Calculated properties

Crystal; Symmetry; System; Functional; Remark; Result; experimental value
FePt2Ni; P4/mmm, No. 123; -; r²SCAN; -; "electronic DOS in a window of about ±0.2 eV centered on the Fermi energy 0.563 states/eV per atom; mean Fermi speed 4.503 10⁵ m/s; spin polarization ratio near the Fermi energy -55.43 %; largest local spin magnetic moment μ_spin 3.480 μ_B"; -
ScGaP2; P3m1, No. 156; -; GGA-PBEsol; -; calculated direct band gap 1.393 eV; -
Zn4SbB3O10; Cm, No. 8; with the lattice vectors of Cd4SbB3O10; GGA-PBE; -; calculated direct band gap 2.647 eV; -
Ce2AsN2; I4/mmm, No. 139; under 2 GPa; r²SCAN; -; "cell length a 3.859 Å; lattice parameter c 12.73 Å; D_calc 6.714 g/cc; average distance from each atom to its closest neighbor 2.478 Å; average distance from the Ce site to its 4 nearest neighbors 2.247 Å"; -
NbP; I41md; -0.8% biaxial strain in the (001) plane; GGA-PBEsol; -; "cell length a 3.292 Å; lattice parameter c 11.38 Å; D_calc 6.672 g/cc; average distance from each atom to its closest neighbor 2.513 Å; shortest P nearest-neighbour distance 2.513 Å; longest P bond length in the first coordination shell 2.513 Å"; "unstrained NbP (tetragonal, I41md): density = 6.5 g/cm³ (298 K); unstrained NbP (β, NbAs type, I41md): a = 3.334, c = 11.378 Å"
CoAgAl2; P4/mmm, No. 123; [001] axis strained by +2%, remaining dimensions unchanged; GGA-PBEsol; without LO-TO splitting; highest-frequency Γ mode without LO–TO splitting 342 cm⁻¹; -
RuWMo2; Fm-3m, No. 225; with the lattice vectors of NbWMo2; LDA; -; calculated electronic band gap 0.00 eV; -
Hf2V3N5; R-3m; +0.8% biaxial strain in the (0001) plane; GGA-PBEsol; -; "electronic DOS in a window of about ±0.2 eV centered on the Fermi energy 0.697 states/eV per atom; avg. in-plane stress (+ = tension) 3.741 GPa"; -
PbMg2I6; R3m, No. 160; -; PBE+D3(BJ); -; CBM effective mass 0.64 m_e; -
Ga2AlP3; Cm, No. 8; -; PBE+D3; -; calculated electronic band gap 1.61 eV; -
MnP-type nickel monosilicide; -; -; GGA-PBEsol; -; electronic density of states at the Fermi level N(E_F) 0.234 states/eV per atom; -
Ru2MoCN2; P3m1, No. 156; -; GGA-PBE; -; calculated electronic band gap 0.00 eV; -
CdI2-type platinum diselenide; -; -; rev-vdW-DF2; -; atomic volume 21.2 A^3/atom; volume = 20.18 Å³/atom (diffraction)
rock-salt lead telluride; -; -; r²SCAN; -; "Hill-averaged shear modulus G_H 25.50 GPa; E_Hill 63.80 GPa; elastic constant C11 114.8 GPa; elastic constant C12 6.70 GPa; elastic constant C44 14.59 GPa"; shear modulus = 22 GPa (cubic, polycrystal, 293 K), Young's modulus = 56 GPa (cubic, polycrystal, 293 K), C11 = 108 GPa (NaCl structure, single crystal, 298 K, ultrasonic), C12 = 7.64 GPa (altaite, 298 K), C44 = 13.22 GPa (single crystal, 300 K)
NbWReS6; -; sheet; HSE06@PBE; -; ionization energy 5.96 eV; -
Cd2ZnTe3; P63mc, No. 186; -; PBE+D3(BJ); doubtful: it includes the strain energy of another functional's geometry; energy relative to the P3m1 ordering with 33% unlike pairs -0.006 meV atom⁻¹; -